First-principles data

Q: What does vdW-DF-cx give for Ta₃B₄ [Immm, No. 71]?
A: The volume is 10 Å³ per atom.
In experiments on it, the volume is 10.30 Å³/atom (diffraction).

Task: estimate the GGA-PBEsol result for Ga₄Al₂AsP₅ [Cm, No. 8].
Answer: volume 21 Å³ per atom

Q: What does AM05 give for LaPtGe₂As [I4mm, No. 107]?
A: The volume is 20 Å³ per atom.

Task: estimate the rev-vdW-DF2 result for L12 Ni₃Si.
Answer: volume 11 Å³ per atom

Q: What does LDA give for RbBaCO₃F [P6̄m2, No. 187]?
A: The volume is 18 Å³ per atom.

Task: estimate the EAM (force field) result for Pt₄Cu₃ [R3, No. 146].
Answer: volume 13 Å³ per atom

Q: What does PBE0 give for Cd₂Zr₃O₈ [C2/m, No. 12]?
A: The volume is 14 Å³ per atom.

Task: estimate the SevenNet-0 (machine-learned potential) result for CaLaPtCu [Amm2, No. 38].
Answer: volume 24 Å³ per atom

Task: estimate the GGA-PBEsol result for MgV2S6 [C2/m] (-1.5% biaxial strain in the (001) plane).
Answer: volume 22 Å³ per atom

Task: estimate the HSE result for HfZnNiAl [P6₃mc, No. 186].
Answer: volume 15 Å³ per atom

Q: What does HSE give for Mg₃Cd₃Se₅Te [P3m1, No. 156] (-2.4% uniaxial strain along [0001])?
A: The volume is 28 Å³ per atom.

Q: What does r2SCAN+D3(BJ) give for Rh2CdZn3 [Cmmm]?
A: The volume is 14 Å³ per atom.

Task: estimate the HSE result for Mg₂CaBN₃ [P6₃/mmc, No. 194].
Answer: volume 14 Å³ per atom

Q: What does rev-vdW-DF2 give for Mg₂ScPd₃ [P4/mmm, No. 123] (+1.5% uniaxial strain along [110])?
A: The volume is 17 Å³ per atom.

Task: estimate the r2SCAN+rVV10 result for Mn₃Pt [P6₃/mmc, No. 194] (remark: doubtful: a missing or small moment may come from starting with too little spin, or none).
Answer: volume 12 Å³ per atom
Experiment gives Mn3Pt (Pm-3m) a volume of 14.08 Å³/atom (diffraction).

Task: estimate the HSE result for LiGaSi [P63/mmc].
Answer: volume 19 Å³ per atom
In the lab, LiGaSi (F-43m) shows a volume of 18.83 Å³/atom (diffraction).

Q: What does GGA-PBEsol give for YbNi₄Cd [F4̄3m, No. 216] (-2% biaxial strain in the (111) plane)?
A: The volume is 13 Å³ per atom.

Q: What does GGA-PBEsol give for Cd₂SeTe [P4̄m2, No. 115]?
A: The volume is 31 Å³ per atom.

Task: estimate the PET-OMAD-S (machine-learned potential) result for zinc-blende ZnSe [F-43m].
Answer: volume 22 Å³ per atom
In experiments on it, the volume is 22.55 Å³/atom (diffraction).

Q: What does LDA give for Cu₂AuIn₂ [P3m1, No. 156]?
A: The volume is 17 Å³ per atom.

Task: estimate the GGA-PBEsol result for Na₄BrCl₃ [Amm2, No. 38].
Answer: volume 32 Å³ per atom

Q: What does r²SCAN give for Na₂HfBr₂I₄ [C2/m, No. 12]?
A: The volume is 39 Å³ per atom.

Task: estimate the GGA-PBEsol result for BaIr₂Cu [Cm, No. 8].
Answer: volume 22 Å³ per atom

Q: What does vdW-DF-cx give for Zr₃N₂ [R3̄m, No. 166] (at 4.5 GPa)?
A: The volume is 14 Å³ per atom.